Calculated properties

Task: estimate the LDA result for In₂AsSb in No. 129 (starting from the Pmmn structure).
Answer: calculated energy band gap 0.00 eV
Experiment gives InAs0.50Sb0.50 (alloy, zinc blende, F-43m) a band gap of 0.11 eV (film, 5 K, magneto-infrared transmission).

Task: estimate the HISS+SOC result for SrAu₂Ga₂ in No. 129.
Answer: calculated energy band gap 0.00 eV

Task: estimate the optB88-vdW result for ZnHg₄S₄Se in No. 1 (lattice fixed to that of ZnCd₄S₄Se).
Answer: calculated energy band gap 0.00 eV

Q: What does LDA give for ZrAl3-type Pd₃In (+1.5% [001] uniaxial strain)?
A: The calculated energy band gap is 0.00 eV.

Task: estimate the HSE06 result for CoAu₂Ni₂ in No. 107.
Answer: calculated energy band gap 0.00 eV

Q: What does HSE06 give for LaPdCuCd in No. 160?
A: The calculated energy band gap is 0.00 eV.

Q: What does WC give for Cu₈Al in No. 139?
A: The calculated energy band gap is 0.00 eV.

Task: estimate the PBEsol+DMFT result for Hf₄PtPd in No. 123 (+1.5% (001) biaxial strain).
Answer: calculated energy band gap 0.00 eV

Q: What does HSE06 give for Sn₄Ge₄SeSTe₆ in No. 6 (+2% (001) biaxial strain)?
A: The calculated energy band gap is 0.49 eV.

Q: What does HSE06 give for Ta4IrCu3 in Pmmm (+2.25% uniaxial strain along [010])?
A: The calculated energy band gap is 0.00 eV.

Q: What does HSE06 give for AgCuInGaSe4 in I-4 (+3% biaxial strain in the (100) plane, other dimensions held)?
A: The calculated energy band gap is 0.94 eV.

Task: estimate the r²SCAN result for HfSTe in No. 216 (remark: doubtful: the gap is so narrow that the bands may be crossed or inverted).
Answer: calculated energy band gap 0.04 eV

Q: What does r²SCAN give for CN in No. 58 (at 8 gigapascals) (remark: doubtful: the k-points may have missed a band edge, or a crossing of bands)?
A: The calculated energy band gap is 4.25 eV.

Q: What does HSE06 give for CdHg₃MgTe₅ in No. 160 (at 1.5 gigapascals)?
A: The calculated energy band gap is 0.60 eV.

Q: What does HSE06 give for Zr₄Si₅Ge₃ in No. 8?
A: The calculated energy band gap is 0.00 eV.

Q: What does HSE06 give for PbGe₃Si₁₄C₂ in No. 6?
A: The calculated energy band gap is 0.32 eV.